Within MACE-MPA-0 (machine-learned potential), AgBSi in P63/mmc, #194 (remark: doubtful: it relaxed to a cell whose proportions differ from the given one's by over 8%) is found to have a cell volume per atom of 14.2 A^3/atom. HgMg3S2Se2 in Cmm2, #35 was studied in PET-OMat-S (machine-learned potential), where its cell volume per atom equals 25.9 A^3/atom. Within CHGNet 0.3.0 (machine-learned potential), In3AlP4 in Cm, #8 (-1.6% uniaxial strain along [001]) is found to have a cell volume per atom of 24.4 A^3/atom. Cd4SeTe3 in R3m, #160 (at 6 GPa) was studied in Stillinger-Weber (force field), where its cell volume per atom equals 28.8 A^3/atom. Within PET-OMAD-S (machine-learned potential), InGaO3 in R32, #155 is found to have a cell volume per atom of 11.2 A^3/atom. In experiments on InGaO3 (P63/mmc), the volume is 11.42 Å³/atom (diffraction). cubic potassium hexachlorohafnate was studied in DFT-PBE, where its cell volume per atom equals 29.7 A^3/atom. TiTa2Si6 in C222, #21 was studied in PW91, where its cell volume per atom equals 14.6 A^3/atom. MgIn2GeO6 in P4/mmm was studied in DFT-PBEsol, where its cell volume per atom equals 10.8 A^3/atom. Within DFT-r2SCAN, MgS (magnesium sulfide) in F-43m, #216 (-0.75% uniaxial strain along [111]) is found to have a cell volume per atom of 22.6 A^3/atom. In the lab, unstrained MgS (Fm-3m) shows a volume of 17.61 Å³/atom (diffraction). Ca2Zr2SSe5 in Amm2, #38 was studied in SevenNet-l3i5 (machine-learned potential), where its cell volume per atom equals 28.3 A^3/atom. Na2O (sodium oxide) in Pn-3m, #224 was studied in PET-MAD-S 1.6 (machine-learned potential), where its cell volume per atom equals 20.5 A^3/atom. In experiments on Na2O (Fm-3m), the volume is 14.25 Å³/atom (diffraction). Sr2NbTiO6 in P4/mmm, #123 (+0.8% uniaxial strain along [001]) was studied in PET-MAD-S 1.6 (machine-learned potential), where its cell volume per atom equals 12.6 A^3/atom. Within DFT-r2SCAN, CdSnSTe in P4/mmm is found to have a cell volume per atom of 26.5 A^3/atom. Within DFT-PBE, CoAg in R-3m, #166 is found to have a cell volume per atom of 14.6 A^3/atom. Ag3AuI4 in P3m1, #156 (-0.5% biaxial strain in the (0001) plane) was studied in PET-OMAD-S+D3(BJ) (machine-learned potential), where its cell volume per atom equals 28.0 A^3/atom. CSi11 in P3m1, #156 was studied in DFT-PBEsol, where its cell volume per atom equals 18.4 A^3/atom. TaNbC2 in R-3m, #166 was studied in DFT-r2SCAN, where its cell volume per atom equals 11.2 A^3/atom. Within MACE-MPA-0 (machine-learned potential), KYPdO3 in Imm2 is found to have a cell volume per atom of 14.5 A^3/atom. Within PET-OMat-S (machine-learned potential), Ru2RhNiAl4 in R-3m, #166 is found to have a cell volume per atom of 13.1 A^3/atom. Within DFT-PBE, NbW in Cmmm, #65 (at 3 GPa) is found to have a cell volume per atom of 16.7 A^3/atom. Within PET-OMAD-S+D3(BJ) (machine-learned potential), Mg3ZnO4 in P4/mmm is found to have a cell volume per atom of 9.2 A^3/atom. Within rigid-ion Morse (force field), quartz-type germanium dioxide is found to have a cell volume per atom of 16.6 A^3/atom. Experimentally, it has a volume of 13.54 Å³/atom (298 K, diffraction). MnFe3Ni12 in P4/mmm (+1.6% biaxial strain in the (001) plane) was studied in SevenNet-0 (machine-learned potential), where its cell volume per atom equals 11.2 A^3/atom. GeSi9 in R3m, #160 was studied in PET-OMat-S (machine-learned potential), where its cell volume per atom equals 20.7 A^3/atom.